First-principles data

crystal  symmetry  case  method  remark  net moment [μB per atom]  measured
Ru2 Si2 U1  I4/mmm  -  PBEsol+SOC  not the ground state  0.00  -
MnCo3Fe2Ni2  P-4m2  -  MS-B86bl  not the ground state  1.85  -
Cl6 Fe1 Tl1  R-3  spins 120° spiral  BLYP  -  0.00  -
Mn2 O3  R-3  -  SCAN+rVV10  -  1.60  -
CrPt3  I4/mmm  on the lattice of CrAu3  PBEsol  -  0.65  unstrained CrPt3 (Cu3Au type, Pm-3m): saturation moment per atom = 0.545 μB (0 K, ordered state)
Fe  Fm-3m  +1.2% shear strain between [001] and [110]  PBEsol  -  0.48  unstrained Fe (bcc, Im-3m): saturation moment per atom = 2.2 μB (0 K)
Fe2RhCo2NiGa2  P-4m2  -  HSE06  -  1.38  -
Cr1 Fe1 V2  Fm-3m  on the lattice of V2MoFe  PBEsol  -  0.00  -
Co2Ni2Cu3  Imm2  -1.5% uniaxial strain along [001]  r2SCAN  -  0.71  -
Fe1 Ga1 O3  P63/mmc  -  HSE06  -  1.00  Fe1 Ga1 O3 (orthorhombic Pc2_1n, Pna21): saturation moment per atom = 0.09 μB (ceramic, 5 K, vibrating sample magnetometry)
Ba2 Mn1 O6 Pb1  P-3m1  spins parallel  LDA+U  -  0.30  -
Ba1 Mn1 O8 Sb2  C2/m  on the lattice of BaMnAs2O8  HSE06  -  0.25  -